DFT results

Within PBE, a neutral Sn vacancy in a sheet of SnSe2 (under +0.5% of biaxial strain in its plane, 36-atom cell) is found to have a computed largest spacing between adjacent energy levels near the Fermi level of 0.379 eV and a computed gap between the highest occupied and lowest unoccupied levels of 0.379 eV.
Within PBE, the neutral F interstitial in paratellurite (TeO₂) (24-atom supercell) is found to have a computed largest spacing between adjacent energy levels near the Fermi level of 2.095 eV and a computed gap between the highest occupied and lowest unoccupied levels of 0.000 eV. In experiments on undoped TeO2 (α, P41212), the optical gap is 3.75 eV.
A Sb-for-Ni substitution in cubic Ni₄TiSiO₈ [F-43m] (1 out of 8) was studied in r2SCAN, where its computed largest spacing between adjacent energy levels near the Fermi level equals 1.364 eV and its computed gap between the highest occupied and lowest unoccupied levels equals 0.029 eV.
monoclinic H₁₂CrN₄Cl₂I [C2/m] was studied in HSE06, where its computed largest spacing between adjacent energy levels near the Fermi level equals 4.120 eV, its computed gap between the highest occupied and lowest unoccupied levels equals 4.120 eV and its maximum local spin moment equals 2.932 μ_B.
A neutral O interstitial in wurtzite ZnTe [P63mc] (36-atom cell) was studied in HSE06@PBE, where its computed largest spacing between adjacent energy levels near the Fermi level equals 2.338 eV and its computed gap between the highest occupied and lowest unoccupied levels equals 2.338 eV. Experiment gives ZnTe (P63mc) a band gap of 2.3 eV (nanostructure, micro-photoluminescence of single nanowires at room temperature).
Within HSEsol, a neutral vacant Te site (site 3 of 7) in trigonal GeBi₃SbTe₇ [P3m1] (36-atom supercell) is found to have a computed largest spacing between adjacent energy levels near the Fermi level of 0.415 eV and a computed gap between the highest occupied and lowest unoccupied levels of 0.415 eV.
Within rev-vdW-DF2, an As-for-Se substitution (site 2 of 2) in trigonal MoSeS [P-3m1] (1 out of 12) is found to have a computed largest spacing between adjacent energy levels near the Fermi level of 0.367 eV and a computed gap between the highest occupied and lowest unoccupied levels of 0.000 eV. Experimentally, MoSeS (Janus 1H monolayer, P3m1) has an optical gap of 1.75 eV (monolayer, 77 K, photoluminescence).
A F-for-O substitution (next to 1 Mg and 3 Zn) in trigonal MgZnO₂ [P3m1] (with 16.7% fluorine) was studied in LDA, where its computed largest spacing between adjacent energy levels near the Fermi level equals 1.552 eV and its computed gap between the highest occupied and lowest unoccupied levels equals 0.000 eV. As measured, MgZnO2 (alloy, P63mc) has a band gap of 4.5 eV (film).
Within PBEsol, a neutral F interstitial in HfZrGe2O8 [C2] (24-atom cell) (remark: doubtful: it relaxed to a cell whose proportions differ from the given one's by over 8%) is found to have a computed largest spacing between adjacent energy levels near the Fermi level of 3.509 eV and a computed gap between the highest occupied and lowest unoccupied levels of 0.326 eV.
Within HSE06@PBE, LaNbO4 [I41/a] is found to have a computed largest spacing between adjacent energy levels near the Fermi level of 6.161 eV and a computed gap between the highest occupied and lowest unoccupied levels of 6.161 eV. As measured, LaNbO4 (monoclinic fergusonite, C2/c) has a band gap of 4.35 eV (powder, UV-vis diffuse reflectance).
Within HSE06@PBE, defect chalcopyrite ZnGa₂S₄ [I-4] is found to have a computed largest spacing between adjacent energy levels near the Fermi level of 3.472 eV and a computed gap between the highest occupied and lowest unoccupied levels of 3.472 eV.
Within PBEsol, a Zn-for-B substitution in wurtzite BN (1 out of 24) is found to have a computed largest spacing between adjacent energy levels near the Fermi level of 4.866 eV and a computed gap between the highest occupied and lowest unoccupied levels of 0.000 eV. In experiments on undoped BN (hexagonal, P63/mmc), the band gap is 5.96 eV (quasi-direct).
tetragonal SiGe [I-4m2] was studied in PBEsol, where its computed largest spacing between adjacent energy levels near the Fermi level equals 0.384 eV and its computed gap between the highest occupied and lowest unoccupied levels equals 0.384 eV. Measurements on Si0.5Ge0.5 (alloy, amorphous) find an optical gap of 1.43 eV (film, hydrogenated a-Si,Ge:H, about 50 at.% Ge, magnetron sputtered, Tauc plot).
rhombohedral InGaAl₂Se₆ [R3] was studied in HSE06@PBE, where its computed largest spacing between adjacent energy levels near the Fermi level equals 0.909 eV and its computed gap between the highest occupied and lowest unoccupied levels equals 0.909 eV.
A Br-for-Se substitution in hexagonal KNbSe₂ [P6₃/mmc] ((0001)-oriented, in-plane biaxial strain of -2%, 1 of 16 sites doped) was studied in PBE, where its computed largest spacing between adjacent energy levels near the Fermi level equals 0.516 eV and its computed gap between the highest occupied and lowest unoccupied levels equals 0.000 eV.
A neutral vacant Se site (site 3 of 5) in trigonal Cd₄Zn₂SSe₅ [P3m1] (36-atom supercell) was studied in r2SCAN, where its computed largest spacing between adjacent energy levels near the Fermi level equals 1.385 eV and its computed gap between the highest occupied and lowest unoccupied levels equals 1.385 eV.
Within TPSS, hexagonal TiSi₂C₃ [P6₃mc] is found to have a computed largest spacing between adjacent energy levels near the Fermi level of 1.143 eV and a computed gap between the highest occupied and lowest unoccupied levels of 1.143 eV.
Within HSE06, cubic Cs₂ReCl₆ [Fm-3m] is found to have a computed largest spacing between adjacent energy levels near the Fermi level of 2.908 eV, a computed gap between the highest occupied and lowest unoccupied levels of 2.908 eV and a maximum local spin moment of 2.596 μ_B.
Within PBEsol, 3C-GaP is found to have a computed largest spacing between adjacent energy levels near the Fermi level of 1.501 eV and a computed gap between the highest occupied and lowest unoccupied levels of 1.501 eV. When GaP (F-43m) is measured, the band gap is 2.26 eV (approximate).
A neutral Mg-on-Zn antisite defect (site 2 of 2) in trigonal MgCdZn₂O₄ [P3m1] (32-atom supercell) was studied in HSE06@PBE, where its computed largest spacing between adjacent energy levels near the Fermi level equals 2.021 eV and its computed gap between the highest occupied and lowest unoccupied levels equals 2.021 eV.
In substituting for Al in AlGaO3 [P-1] (1 in 6) was studied in PBEsol, where its computed largest spacing between adjacent energy levels near the Fermi level equals 2.784 eV and its computed gap between the highest occupied and lowest unoccupied levels equals 2.784 eV. As measured, AlGaO3 (alloy, R-3c) has a band gap of 6.45 eV (film, XPS energy-loss onset).
Within HSE06@PBE, BeBr2 [Ibam] is found to have a computed largest spacing between adjacent energy levels near the Fermi level of 6.515 eV and a computed gap between the highest occupied and lowest unoccupied levels of 6.515 eV.
orthorhombic HfGeO₄ [Cmmm] was studied in PW91, where its computed largest spacing between adjacent energy levels near the Fermi level equals 1.476 eV and its computed gap between the highest occupied and lowest unoccupied levels equals 1.476 eV.
Within optB88-vdW, rhombohedral SnSb₂S₂Te₂ [R3m] is found to have a computed largest spacing between adjacent energy levels near the Fermi level of 0.302 eV and a computed gap between the highest occupied and lowest unoccupied levels of 0.302 eV.